First-principles data

Compound & Space group & System & Functional & Result & experimental value \\
\hline
CsSc$_2$Te$_2$Zr & P4/mmm, No. 123 & - & DFT (PBEsol) & formation energy -0.85 eV/atom & - \\
Al$_{11}$Cu$_2$Pd$_{24}$TaZn$_{10}$ & P$\bar{3}$m1, No. 164 & - & DFT (r2SCAN) & net magnetic moment 0.00 μB/atom & - \\
Al$_2$O$_7$V$_2$ & C2/c, No. 15 & - & hybrid DFT (HSE06) & formation energy -2.78 eV/atom & - \\
half-Heusler GeNiTi & - & - & DFT (PBEsol) & bulk modulus 161 GPa & - \\
dibarium trisilicate & P2$_1$, No. 4 & - & hybrid DFT (HSE06) & calculated least direct gap 6.28 eV; calculated band gap with spin-orbit coupling 6.28 eV & - \\
Al$_2$S$_7$Ti$_2$ & P$\bar{3}$m1, No. 164 & - & vdW-DF3-opt2 & density 2.95 g/cm³; energy above competing phases 34 meV/atom; states at Fermi level 0.12 per eV per atom & - \\
B$_3$C$_3$Lu & P6$_3$/mcm, No. 193 & - & DFT (r2SCAN) & net magnetic moment 0.00 μB/atom & - \\
3R-copper aluminum dioxide & - & - & DFT (r2SCAN) & bulk modulus 189 GPa & bulk modulus = 200 GPa (high-pressure X-ray diffraction) \\
Cu$_3$Ir & I4$_1$32, No. 214 & - & DFT (r2SCAN) & volume 12.3 Å³/atom & - \\
KTi4AsO2Te2 & P4/mmm & - & DFT (r2SCAN) & net magnetic moment 0.00 μB/atom & - \\
1T'-molybdenum(IV) telluride & - & - & r2SCAN+D4 & density 7.39 g/cm³; energy above competing phases 15 meV/atom; states at Fermi level 0.20 per eV per atom & density = 7.67 g/cm³ (β, monoclinic) \\
Sc2Pd6Be & Fm-3m & - & DFT (r2SCAN) & formation energy -0.83 eV/atom & - \\
LiAg3Mg4Zn4Al4O16 & P1 & - & hybrid DFT (HSE06) & calculated band gap with spin-orbit coupling 2.72 eV & - \\
HfTi4N5 & P63/mmc & (20-21) surface & DFT (r2SCAN) & surface energy 2.46 J/m2 & - \\
Ba16Ag15Sb15NH & Amm2 & - & HSEsol & net magnetic moment 0.00 μB/atom & - \\
Sr2Th3Sn3C & P63/mcm & (10-12) surface & DFT (r2SCAN) & surface energy 0.83 J/m2 & - \\